SevenNet-0 (machine-learned potential) predicts that PbTi2SnO6 (space group P4/mmm) has an enthalpy of formation of -2.28 eV/atom.
rVV10 predicts that zinc-blende CdSe (space group F-43m) (+0.5% uniaxial strain along [110]) has a computed bandgap energy of 0.18 eV. In experiments on unstrained CdSe (sphalerite, F-43m), the band gap is 1.7 eV (300 K, direct).
PBEsol predicts that KRbY$_2$Cd$_2$As$_4$ (space group Cm) (-1.5% biaxial strain in the (001) plane) has an atomic volume of 25.9 A^3/atom.
WC gives rocksalt CaS (-1.5% biaxial strain in the (001) plane) a hole eff. mass (directional harmonic avg.) of 0.479 mₑ.
PBEsol predicts that GeF$_2$ (space group P2$_1$2$_1$2$_1$) has a density ρ of 3.867 g/cc, an average distance from each atom to its closest neighbor of 1.896 Å, a lattice parameter a of 4.885 Å, a unit-cell edge length b of 4.917 Å, a cell parameter along the c axis of 7.911 Å and an average distance from the Ge site to its 4 nearest neighbors of 2.055 Å. Measurements on it find a density of 3.64 g/cm³ (orthorhombic, 298 K) and a = 4.682, b = 5.158, c = 8.312 Å (diffraction, on the paper's own axes).
PBE0 gives ordered AlAs$_{0.5}$Sb$_{0.5}$ (space group R3m) (+2% biaxial strain in the (11-20) plane, other dimensions held) a computed bandgap energy of 1.46 eV.
PBEsol predicts that ZrHfSi4 (space group C2/m) has an atomic volume of 16.1 A^3/atom.
LDA predicts that cubic BaCl$_2$ (space group Fm$\bar{3}$m) (+1% uniaxial strain along [001]) has an atomic volume of 30.8 A^3/atom. Experiment gives unstrained BaCl2 (Fm-3m) a volume of 32.95 Å³/atom (diffraction).